## NaICl2 (C2/c), +1% biaxial strain in the (001) plane
HSE06 results
average volume per atom: 32.5 Å³/atom

## CuLaO3 (R-3c), -0.5% (10-10) biaxial strain
PET-OMAD-S (machine-learned potential) results
average volume per atom: 11.4 Å³/atom
observed: unstrained CuLaO3 (R-3c): volume 11.54 Å³/atom (diffraction)

## Sn4SSe2Te (P2/m), in the Pb4SSe2Te lattice
PET-MAD-S 1.6 (machine-learned potential) results
lowest optical phonon frequency at Γ (imaginary shown as negative): -117.8 cm^-1

## Ru5Re3 (P-6m2)
PET-OMAD-S (machine-learned potential) results
c44: 149.0 GPa
ν_VRH: 0.290
speed of sound (longitudinal, polycrystalline): 5.806 km s⁻¹
isotropic aggregate V_S: 3.156 km s⁻¹
elastic Debye temperature θ_D: 437.3 K

## HgPt3O6 (Cmmm)
r2SCAN results
remark: without LO-TO splitting
top zone-centre optical mode: 675 cm^-1

## NiRh3Si8 (Pm-3m)
r2SCAN results
average volume per atom: 14.4 Å³/atom

## SnMnBaSb (Cmcm)
PBEsol results
speed of sound (longitudinal, polycrystalline): 3.498 km s⁻¹
isotropic aggregate V_S: 1.865 km s⁻¹
elastic Debye temperature θ_D: 205.8 K

## In2RhY (Cmcm)
r2SCAN results
average volume per atom: 21.6 Å³/atom